First-principles data

GGA-PBEsol predicts that SiGe<sub>3</sub> (space group P-4m2, no. 115) (-1% equibiaxial strain in (001)) has a theoretical smallest direct gap of 0.598 eV.

SevenNet-l3i5 (machine-learned potential) predicts that Ga<sub>2</sub>PtLi (space group Fm-3m, no. 225) has a lowest optical phonon at the zone centre (negative if imaginary) of 105.8 cm⁻¹.

GGA-PBEsol predicts that Ni<sub>3</sub>CoFe<sub>2</sub>Mn<sub>2</sub> (space group P4mm, no. 99) (+3% equibiaxial strain in (001)) has a lattice constant a of 2.506 Å, a lattice constant c of 13.75 Å, a density of 8.783 g/cm³, a mean distance to the nearest neighbour of 2.453 Å, a shortest distance from Fe to its first shell of neighbours of 2.478 Å and a longest distance from Fe to its first shell of neighbours of 2.506 Å.

GGA-PBE predicts that Ag<sub>3</sub>Rb<sub>5</sub> (space group P3m1, no. 156) (lattice fixed to that of K<sub>5</sub>Ag<sub>3</sub>) has a mean distance to the nearest neighbour of 3.439 Å and a mean distance from the Rb site to its first shell of neighbours of 4.118 Å.

SevenNet-l3i5+D3(BJ) (machine-learned potential) gives BiSbTe<sub>3</sub> (space group R3m, no. 160) an elastic constant C44 of 25.00 GPa.

BLYP gives akimotoite (MgSiO<sub>3</sub>) (space group R-3, no. 148) a theoretical smallest direct gap of 5.907 eV. Measurements on MgSiO3 (enstatite, Pbca) find a band gap of 8.8 eV (300 K, normal-incidence specular reflectance).

GGA-PBEsol predicts that MnS (space group Cmc21) has a largest spin moment on one atom of 3.784 μB. Measurements on MnS (α, Fm-3m) find an ordered moment of 5 μB (for Mn, low temperature, neutron diffraction).

optB86b-vdW gives ZrHfN<sub>2</sub> (space group P3m1, no. 156) (remark: doubtful: it includes the strain energy of another functional's geometry) an energy of formation of -1.99 eV per atom.

r²SCAN gives NaLaHf2O6 (space group I-42m) (-1% biaxial strain in the (110) plane) a strain normal to the (110) plane of 0.588 %.

HSE06@PBE gives orthorhombic In<sub>2</sub>Ba<sub>2</sub>O<sub>5</sub> (-2.25% strain applied along the [100] axis) a theoretical smallest direct gap of 2.349 eV. In the lab, In2Ba2O5 (Ima2) shows an optical gap of 2.94 eV (at an unstated temperature, by diffuse reflectance spectroscopy, on a polycrystal).

GGA-PBEsol predicts that Al<sub>2</sub>Sc<sub>3</sub>N<sub>5</sub> (space group Immm, no. 71) (-0.5% equibiaxial strain in (001)) has a mean electron mass of 0.30 electron masses.

HSE06@PBE predicts that PbF<sub>2</sub> (space group Fm-3m, no. 225) (+1.5% equibiaxial strain in (111)) has a theoretical smallest direct gap of 5.845 eV. In the lab, unstrained PbF2 (CaF2 type, Fm-3m) shows a band gap of 5.0 eV (approximate).